Fe2P2O7 in P21/c | DFT (r2SCAN) | maximum site-projected spin moment: 3.676 μB
orthorhombic Cr$_2$MoN$_4$Ti in Pmm2, no. 25, at 4.5 GPa | hybrid DFT (HSE06) | maximum site-projected spin moment: 2.826 μB
monoclinic Co$_2$O$_7$P$_2$ in P2$_1$/c, no. 14 | DFT (r2SCAN) | maximum site-projected spin moment: 2.731 μB
tetragonal Nb$_2$NiO$_6$ in P4$_2$/mnm, no. 136 | TASK | maximum site-projected spin moment: 1.702 μB
cubic AgCr$_4$HgSe$_8$ in F-43m, no. 216, spins up-up-down-down | hybrid DFT (HSE06) | maximum site-projected spin moment: 2.886 μB | energy relative to the ferromagnetically initialized state: 74.31 meV per Cr atom
trigonal Se$_5$Te$_3$VZr$_3$ in P3m1, no. 156 | hybrid DFT (HSE06) | maximum site-projected spin moment: 1.930 μB
Sr2CrTaO6 in P4/mcc | PBEsol+SOC (remark: not the ground state) | maximum site-projected spin moment: 2.661 μB | max. abs. orbital moment on a single atom: 0.051 μB
CuCrO2 in P63/mmc, spins parallel | AM05 | maximum site-projected spin moment: 2.800 μB; vs lab value: CuCrO2 (R-3m): ordered moment = 2.8 μB (for Cr, give or take 0.2, the largest moment of an elliptical helix, at 5 K, by neutron diffraction, on a single crystal)
monoclinic MnNiO$_7$V$_2$ in C2, no. 5, -4.5% uniaxial strain along [001], other dimensions held | r²SCAN+rVV10 (remark: not the ground state) | maximum site-projected spin moment: 4.082 μB
cubic F$_6$MgMnRb$_2$ in Fm-3m, no. 225, spins alternating (001) planes | r²SCAN-L | maximum site-projected spin moment: 4.607 μB
orthorhombic CuO$_3$Si in Pmma, no. 51, -0.8% biaxial strain in the (001) plane | AM05+SOC (remark: not the ground state) | maximum site-projected spin moment: 0.625 μB | max. abs. orbital moment on a single atom: 0.067 μB
La2NiPtO6 in C2/m, spins parallel | WC | maximum site-projected spin moment: 1.436 μB
EuFCl in P4/nmm, +1% uniaxial strain along [001] | TASK | maximum site-projected spin moment: 6.629 μB
rhombohedral CrGaIrRu in R3m, no. 160 | HSEsol | maximum site-projected spin moment: 2.645 μB
tetragonal Cs$_3$O$_4$Rh in I4/mmm, no. 139 | hybrid DFT (HSE06) | maximum site-projected spin moment: 0.926 μB
monoclinic Br$_4$GeMn in C2/m, no. 12, on the lattice of MnGeCl4 | r²SCAN-L | maximum site-projected spin moment: 4.439 μB
MnRh2Ga in Fm-3m, spins parallel | r²SCAN-L | maximum site-projected spin moment: 3.628 μB
rhombohedral Co$_2$O$_6$PdRh in R3, no. 146, R3 order with 50% unlike pairs | DFT (r2SCAN) | maximum site-projected spin moment: 2.340 μB
tetragonal BrCl$_5$CrCs$_2$K in I4mm, no. 107 | DFT (PBEsol) | maximum site-projected spin moment: 2.820 μB
TiMnO3 in R3c | DFT (r2SCAN) | maximum site-projected spin moment: 4.431 μB; vs lab value: ordered moment = 3.9 μB (for Mn, 2 K, neutron diffraction)
NiPtF6 in R-3 | hybrid DFT (HSE06) | maximum site-projected spin moment: 1.804 μB
tetragonal Al$_4$CoCu$_2$Ta in P4/mmm, no. 123 | MS-PBEl (remark: doubtful) | maximum site-projected spin moment: 1.134 μB
rhombohedral Bi$_2$FeO$_6$Sr in R3, no. 146, +1% uniaxial strain along [0001] | DFT (r2SCAN) | maximum site-projected spin moment: 4.039 μB | E$_{strain}$: 0.308 meV/atom | uniaxial stress (+ tensile, − compressive): 0.843 GPa
rosiaite-type NiO$_6$Sb$_2$, at 3 GPa | hybrid DFT (HSE06) | maximum site-projected spin moment: 1.775 μB; vs lab value: NiO6Sb2 (P42/mnm) at ambient pressure: ordered moment = 1.6 μB (for Ni, 1.5 K, neutron powder diffraction)
molysite (FeCl3) in R-3 | DFT-LDA (remark: not the ground state) | maximum site-projected spin moment: 3.914 μB; vs lab value: ordered moment = 4.3 μB (for Fe, 4.2 K)
tetragonal ordered TiMnCoGa$_{0.5}$Al$_{0.5}$ in P-4m2, no. 115 | hybrid DFT (HSE06) | maximum site-projected spin moment: 3.857 μB
K3ErV2O8 in P-3m1 | mBEEF | maximum site-projected spin moment: 2.782 μB
O'3-NaNiO$_2$ in C2/m, no. 12, +1.5% biaxial strain in the (001) plane, other dimensions held | DFT (r2SCAN) | maximum site-projected spin moment: 0.863 μB | E$_{strain}$: 4.485 meV/atom | half-trace of the in-plane stress tensor (compression negative): 4.972 GPa; vs lab value: unstrained NaNiO2 (monoclinic Jahn-Teller distorted layered structure, C2/m): ordered moment = 1 μB (powder, for Ni, neutron diffraction)
tetragonal Au$_4$EuSn$_4$Sr in P4mm, no. 99 | LDA+U+SOC | maximum site-projected spin moment: 6.718 μB | max. abs. orbital moment on a single atom: 0.022 μB
monoclinic CaF$_5$Ti in C2/c, no. 15 | HISS | maximum site-projected spin moment: 0.770 μB
tetragonal EuO$_6$SrTi$_2$ in I-42m, no. 121, at 2 GPa | HSE12s | maximum site-projected spin moment: 6.714 μB
magnetite (Fe$_3$O$_4$) in Fd-3m, no. 227, +3% shear strain between [110] and [001] | DFT (r2SCAN) | maximum site-projected spin moment: 3.822 μB; vs lab value: unstrained Fe3O4 (Fd-3m): ordered moment = 4 μB (powder, for Fe, 298 K, A (tetrahedral) site, room temperature uncertain)